compound, space group, method, formation energy [eV/atom], measured
tetragonal scheelite bismuth vanadate, "I41/a, #88", r²SCAN+U, -2.04, -
Sr3Zn3Te2O12, "Ia-3d, #230", r²SCAN+rVV10, -2.14, -
lead dioxide, "P-1, #2", r2SCAN, -0.92, "PbO2 (plattnerite, P42/mnm): formation enthalpy -277.4 kJ/mol, or -0.9584 eV/atom (298.15 K)"
Sr2MgP2, "Cmc21, #36", LAK, -1.18, -
Hf3NbC4, "Pm-3m, #221", r2SCAN, -0.98, -
vanadium monosulfide, "P42/mcm, #132", r²SCAN+rVV10, -1.19, VS (phase not stated): formation enthalpy -45 kcal/mol (298 K)
Hf5Hg3N3, "R3m, #160", r2SCAN, -1.09, -
YTc4Ge2, "P42/mnm, #136", r2SCAN, -0.43, -
Rb4La4Ta6ReSbO28, "P1, #1", r²SCANh, -2.97, -
In2TeS2, I41md, HSEsol, -0.58, -
NaTeO3F, P21/c, r²SCAN+rVV10, -1.65, -
NiIn3, "P42/mnm, #136", r2SCAN, -0.10, -
palladium disulfide, "P-1, #2", r²SCAN+rVV10, -0.33, "PdS2 (Pbca): formation enthalpy -78.21 kJ/mol (298 K, experimental value quoted from the compilation of Kubaschewski et al.)"
V3GaSi5, "P3121, #152", r2SCAN, -0.40, -
Co3Rh2Pd4, "Cmcm, #63", r2SCAN, 0.04, -
Ag8Ta7TeF48, Amm2, r2SCAN, -2.84, -